At the PBE0@PBE level, NaI in Fm-3m shows a computed band gap of 5.40 eV. Measurements on NaI (Fm-3m) find a band gap of 5.86 eV.
At the HSE06@PBE level, ordered Cd0.5Mg0.5Te in P3m1, #156 shows a computed band gap of 1.95 eV.
At the r²SCAN+rVV10 level, In in I4/mmm (at 8 GPa) shows a computed band gap of 0.00 eV. As measured, In (I4/mmm) at ambient pressure has a band gap of 0 eV (a metal, no gap).
At the HSE06@PBE level, SnZnS2 in P-6m2 (at 1.5 GPa) shows a computed band gap of 0.75 eV.
According to PBE, MgZnO2 in P3m1 (+0.5% biaxial strain in the (0001) plane) has a computed band gap of 1.56 eV. In the lab, Mg0.5Zn0.5O (alloy) shows a band gap of 4.5 eV (film, metastable solid solution).
At the PBEsol level, CdCoO2 in Pmc21, #26 shows a computed band gap of 0.00 eV.
According to LDA, GaAl2N3 in P3m1 (P3m1 order with 17% unlike pairs) has a computed band gap of 3.12 eV. When GaAl2N3 (alloy, P63mc) is measured, the band gap is 4.87 eV (film, optical transmittance and reflectance).
According to GW (G0W0@PBE), 1T-tin disulfide (+2.4% biaxial strain parallel to (0001)) has a computed band gap of 1.71 eV. When unstrained SnS2 (2H, P-3m1) is measured, the band gap is 2.2 eV (indirect).
At the vdW-DF-cx level, ordered SnHf0.5Zr0.5O3 in P4/mmm, #123 shows a computed band gap of 1.75 eV.
At the r2SCAN level, ScAlN2 in P4/mmm (+2% biaxial strain in the (110) plane, other dimensions held) shows a computed band gap of 1.22 eV.
According to HSE06@PBE, ZrGeSi2O8 in I-4, #82 has a computed band gap of 4.15 eV.
At the PBEsol level, YScIn2N4 in Pm, #6 (under biaxial strain of +3% in the (001) plane, other dimensions fixed) shows a computed band gap of 0.92 eV.
According to LDA, 1T-platinum diselenide in P-3m1, #164 (uniaxial [1-100] strain of -1.2%) has a computed band gap of 0.00 eV. As measured, PtSe2 (1T, P-3m1) has a band gap of 0.62 eV (film, bilayer, scanning tunneling spectroscopy).
According to LAK, InH2F in P4/mmm, #123 (+1.5% strain along [001], no Poisson relaxation) has a computed band gap of 0.00 eV.
At the GFN1-xTB (tight binding) level, NbWSe4 in P-3m1, #164 (-0.8% biaxial strain parallel to (0001)) shows a computed band gap of 0.00 eV.
At the r2SCAN level, LaCu2Sn2 in P4/nmm, #129 (uniaxial [001] strain of +4.5%) shows a computed band gap of 0.00 eV.
According to TPSS, Ni3B (trinickel boride) in R-3c, #167 has a computed band gap of 0.00 eV. In experiments on Ni3B (Pnma), the band gap is 0 eV (a metal, no gap).
At the LDA level, ordered Si0.5Sn0.5 in Cm, #8 (-1% biaxial strain parallel to (001)) shows a computed band gap of 0.00 eV.
According to PBEsol, CdS (cadmium sulfide) in P63mc, #186 (keeping the CdSe lattice) has a computed band gap of 0.80 eV. In the lab, unstrained CdS (hexagonal, P63mc) shows a band gap of 2.42 eV.
According to GW (G0W0@PBE), ordered Hf0.25Zr0.25Ti0.5S2 in Pm, #6 (-3.6% biaxial strain parallel to (001)) (remark: doubtful: the step to a band edge, which was taken from another method's bands, may not hold here) has a computed band gap of 0.73 eV.
According to r2SCAN, perovskite potassium magnesium fluoride in Pm-3m, #221 (under biaxial strain of +3% in the (001) plane, other dimensions fixed) has a computed band gap of 7.80 eV.
According to HSE06@PBE, Ag2O3 (silver(III) oxide) in Fdd2, #43 (uniaxial [001] strain of +0.8%) has a computed band gap of 1.69 eV.
At the HSE06 level, PbZnSSe in P4/mmm shows a computed band gap of 0.00 eV.
At the HSE06@PBE level, Pt3ZnO6 in Cmmm, #65 shows a computed band gap of 1.34 eV.